Simulation summary

* TaAg3Ca2O6 (C2/m): r2SCAN meta-GGA magnetic moment per atom 0.0 μB per atom
* 1e15 cm⁻³ doped AlP of thickness 1.05 µm: VASP (mBJ) reverse bias at breakdown 70.8 V, Eth for electron-initiated impact ionization 3.83 eV, drift velocity of electrons at breakdown 0.754 10⁷ cm/s
* Ge in the Si(001) surface at a strain of +4% and Sb chemical potential Δμ = −0.08 eV: r2SCAN meta-GGA surface energy γ 0.354 J m⁻², clearing potential Δμ_clear -1.15 eV, distance in chemical potential to a phase boundary 0.99 eV, E_seg -0.0528 eV
* Li3P (Fm-3m): r²SCAN+rVV10 V/N 13 Å³/atom [experimental value: Li3P (P63/mmc): volume = 14.63 Å³/atom (167 K, diffraction)]
* Sn-doped Al27Ga21N48: HSE (32% exact exchange) with Kumagai-Oba charge correction depth of E(+/−) 0.357 eV, effective U -0.230 eV, optical ionisation energy (E_opt) 1.85 eV
* Rh/Ir(111) at +2% strain, 100 °C, 100 Pa: RPBE (remark: counted from water less hydrogen) energy of adsorbed oxygen 0.62 eV
* MgBe15S16 (I-43m): r2SCAN meta-GGA formation energy -1.2 eV atom⁻¹
* Al3Pd (Cmcm): r2SCAN meta-GGA D_calc 4.63 g/cm³, formation energy ΔEcp relative to the most competing phases 23 meV atom⁻¹, cohesive energy of the solid 4.20 eV atom⁻¹, DOS at EF 0.26 per eV per atom [experimental value: Al3Pd (phase not stated): density = 4.583 g/cm³ (X-ray)]